Formula & Space group & Case & Theory & Remark & Result & experiment \\
\hline
antifluorite Be₂C & - & - & r²SCAN-L & - & energy of formation -0.23 eV per atom & formation enthalpy -117.2 kJ/mol (298 K) \\
Ce3Al & P63/mmc & - & r²SCAN+D3 & - & energy of formation -0.18 eV per atom & formation enthalpy -22 kcal/mol (298 K) \\
zinc-blende AlAs & F4̄3m, #216 & - & revPBE & - & energy of formation -0.47 eV per atom & formation enthalpy -0.60279 eV/atom (298.15 K) \\
rock-salt CrN & Fm3̄m, #225 & - & PBEsol & - & spin moment of Cr 1.88 μB & ordered moment 2.4 μB (for Cr, in the orthorhombic phase below the Néel point, by neutron diffraction) \\
columbite-type Nb₂NiO₆ & - & - & AM05 & - & volume 10.9 Å³ per atom & volume 11.09 Å³/atom (diffraction) \\
rock-salt SeSr & Fm3̄m, #225 & - & RPBE & - & lattice constant a 6.383 Å & a = 6.246 Å (rock salt) \\
C15 Al₂Ca & - & - & PBE+D3 & - & lattice constant a 7.900 Å & a = 8.04 Å (C15 (Cu2Mg type), diffraction) \\
CdP4 & P21/c & - & PBE & - & lattice constant a 5.326 Å; lattice constant b 5.206 Å; lattice constant c 7.711 Å; cell angle β 99.27 degrees & a = 5.27, b = 5.19, c = 7.66 Å (X-ray diffraction, on the paper's own axes) \\
face-centered cubic Pd & - & - & r²SCAN+D4 & - & longitudinal speed of sound 4.77 km/s; transverse speed of sound 2.25 km/s; Debye temperature 304 K & longitudinal speed of sound 4540 m/s (fcc, 293 K), transverse speed of sound 1.958 km/s (298 K, quasi-isotropic), Debye temperature 274 K (low-temperature value) \\
rock-salt RbF & Fm-3m & - & AM05 & without LO-TO splitting & top optical phonon 131 cm⁻¹ & highest zone-centre phonon 156 cm⁻¹ (far-infrared reflection) \\
SSiZr & P4/nmm, #129 & - & optB88-vdW & - & bulk modulus 128 GPa & bulk modulus 141 GPa (tetragonal PbFCl-type, high-pressure synchrotron XRD) \\
BaSO4 & Pnma & - & PBE0 & - & electronic permittivity 2.62 & - \\
NaCl-type HLi & - & using the r²SCAN-relaxed structure & DD-RSH-CAM & - & computed band gap 5.09 eV & - \\
ErPt₂ Laves phase & - & - & optB88-vdW & - & energy of formation -1.14 eV per atom & formation enthalpy -323.3 kJ/mol (powder, direct synthesis calorimetry) \\
iridium oxide IrO₂ & P4₂/mnm, #136 & - & HSEsol & - & volume 10.3 Å³ per atom & volume 10.68 Å³/atom (diffraction) \\
1T-CrTe₂ & P3̄m1, #164 & - & vdW-DF2 & - & volume 29.9 Å³ per atom & - \\
Na₂O₃S & P3̄, #147 & - & r²SCAN+D4 & - & energy of formation -1.84 eV per atom & formation enthalpy -263.1 kcal/mol (298 K) \\
pyrophanite (MnO₃Ti) & R3̄, #148 & - & r²SCAN+U & the highest polar mode's & TO phonon at Γ 676 cm⁻¹ & - \\
Cr5Ge3 & I4/mcm & - & revPBE+D3 & in its own antiferromagnetic order & net moment 0.00 μB per atom & - \\
cesium cadmium gold sulfide CsCdAuS₂ & Cmme, #67 & - & r²SCAN+rVV10 & - & lattice constant a 6.532 Å; lattice constant b 13.949 Å; lattice constant c 6.056 Å & a = 6.583, b = 14.055, c = 6.037 Å (diffraction, on the paper's own axes) \\
α-NbO₂ & - & - & B3LYP & - & computed band gap 1.84 eV & band gap 0.88 eV \\
chalcostibite CuS₂Sb & Pnma, #62 & - & PBE+D3 & the highest polar mode's & TO phonon at Γ 347 cm⁻¹ & - \\
hardystonite (Ca₂O₇Si₂Zn) & - & - & r²SCAN+rVV10 & - & cohesive energy 6.01 eV per atom & - \\
O₂₁Se₆Sr₄V₂ & Fdd2, #43 & - & vdW-DF3-opt2 & - & energy of formation -1.93 eV per atom & - \\
rock-salt SmTe & - & 4f electrons treated as valence & BLYP & - & computed band gap 0.00 eV & band gap 0.63 eV \\
C14 ScFe2 & P63/mmc & - & PBEsol & - & energy of formation -0.26 eV per atom & - \\
chalcopyrite CuInSe2 & I-42d & - & HSEsol & - & computed least direct gap 0.80 eV & band gap 1.04 eV (chalcopyrite, single crystal, 300 K, spectroscopic ellipsometry) \\
rock-salt LaS & Fm3̄m, #225 & - & r²SCAN+rVV10 & - & TO phonon at Γ 264 cm⁻¹ & - \\
AsNb₂Rb₃Se₁₁ & Cc, #9 & - & vdW-DF3-opt2 & - & lattice constant a 15.000 Å; lattice constant b 13.185 Å; lattice constant c 9.965 Å; cell angle β 99.43 degrees & - \\
alpha-quartz GeO₂ & P3₁21, #152 & - & RPBE & - & lattice constant a 5.191 Å; lattice constant c 5.839 Å & a = 4.985, c = 5.648 Å (trigonal) \\
spinel CdCr₂O₄ & - & r2SCAN+U relaxed structure & r²SCAN+U with independent particles and r²SCAN+U's gap, at long wavelengths & - & refractive index 2.24; birefringence 0.000 & - \\
potassium gold tin sulfide K₂Au₂SnS₄ & P1̄, #2 & - & AM05 & - & volume 28.4 Å³ per atom & volume 26.85 Å³/atom (diffraction) \\